[DFT-r2SCAN] Sr5O(AsO4)3 (space group No. 176): volume per atom = 15 Å³/atom
[DFT-r2SCAN] LaErO3 (space group No. 62): volume per atom = 15 Å³/atom [experiment: volume = 15.00 Å³/atom (diffraction)]
[r²SCAN+rVV10] Cs3Sr2Cl7 (space group No. 139): volume per atom = 37 Å³/atom
[DFT-r2SCAN] Ca2Cu5Au5 (space group Pmmm): volume per atom = 18 Å³/atom
[DFT-r2SCAN] La2Rh2O7 (space group No. 227): volume per atom = 13 Å³/atom
[DFT-r2SCAN] YFe2Al2C (space group No. 123): volume per atom = 14 Å³/atom
[DFT-r2SCAN] Y2Pd2In (space group No. 65): volume per atom = 23 Å³/atom
[DFT-r2SCAN] Ag2Au4In (space group No. 139): volume per atom = 19 Å³/atom
[DFT-r2SCAN] Ca4LaIn5 (space group P4/mmm): volume per atom = 29 Å³/atom
[DFT-r2SCAN] CsRuV2O8 (space group No. 12): volume per atom = 18 Å³/atom
[DFT-r2SCAN] Fe3Ni12Zn (space group No. 123): volume per atom = 11 Å³/atom
[DFT-r2SCAN] BaSr2In2O6 (space group I4mm): volume per atom = 16 Å³/atom
[r²SCAN+rVV10] Al2GeBr8 (space group No. 12): volume per atom = 32 Å³/atom
[DFT-r2SCAN] NH4ZrSnF7 (space group No. 53): volume per atom = 11 Å³/atom [experiment: volume = 11.67 Å³/atom (diffraction)]
[r²SCAN+rVV10] Sb3Se4 (space group No. 166): volume per atom = 27 Å³/atom
[DFT-r2SCAN] Ce4OS6 (space group No. 186): volume per atom = 22 Å³/atom
[DFT-r2SCAN] MgAg4Ga (space group P4/mmm): volume per atom = 17 Å³/atom
[r²SCAN+rVV10] BaSrRhIn (space group No. 160): volume per atom = 38 Å³/atom
[r²SCAN+rVV10] C10H13BrO4S (space group No. 2): volume per atom = 10 Å³/atom
[DFT-r2SCAN] Y2NbRu5B2 (space group No. 127): volume per atom = 14 Å³/atom
[DFT-r2SCAN] Ag3IrCl2F6 (space group No. 12): volume per atom = 17 Å³/atom
[r²SCAN+rVV10] SrZr4Se8 (space group No. 166): volume per atom = 28 Å³/atom
[DFT-r2SCAN] Li3SrVN3 (space group No. 148): volume per atom = 12 Å³/atom
[r²SCAN+rVV10] Ba4Nd2Cd3Se10 (space group No. 36): volume per atom = 30 Å³/atom